Calculated properties

According to rMS-RPBEl, cubic Sc3AlN4 (Pm-3m, no. 221) (biaxial ε∥ = +3%, (001) plane) has a theoretical VBM–CBM gap of 0.7 eV.
According to BLYP, cubic Al3InAs4 (P-43m, no. 215) (under 6 GPa pressure) has a static relative permittivity of 12.
According to hybrid DFT (HSE06), trigonal SrMg2Bi2 (P-3m1, no. 164) has a theoretical minimum direct energy gap of 1.103 eV.
Experiment gives CrTe2 (P-3m1) a saturation moment per atom of 0.7 μB (magnetisation). According to DFT (LDA), orthorhombic chromium ditelluride (Cmcm, no. 63) has a net spin moment of 0.0 μ_B/atom.
At the DFT (PBEsol) level, PbLaNaSeTe2 (Cmcm) shows a theoretical VBM–CBM gap of 0.9 eV.
According to r²SCAN+D3(BJ)-ATM, SrPtAs2O8 (C2/m) has a theoretical VBM–CBM gap of 2.0 eV.
At the DFT (r2SCAN) level, HfTa2WO10 (P4mm) shows a minimum optical phonon frequency ω_min at the Γ point (imaginary modes negative) of -25.15 1/cm.
According to DFT (PBEsol), monoclinic Nb3CN2 (Cm, no. 8) has a minimum optical phonon frequency ω_min at the Γ point (imaginary modes negative) of 210.1 1/cm, an e-ph coupling constant of 0.282 and a conduction-electron mean free path at 300 K of 7.248 nm.
According to r²SCAN+rVV10, tetragonal TaIr (I41/amd, no. 141) has a formation energy of -0.6 eV per atom.
According to DFT (LDA), WV3S8 (P-6m2) (remark: doubtful) has an average volume per atom of 16 A^3/atom.
According to DFT (PBEsol), orthorhombic InGaAlN3 (Cmc21, no. 36) (remark: doubtful) has a hole effective mass mh* harmonically averaged over directions of 0.512 m₀.
According to r²SCAN-L, cubic La3AlS (Pm-3m, no. 221) has a formation energy of -0.9 eV per atom.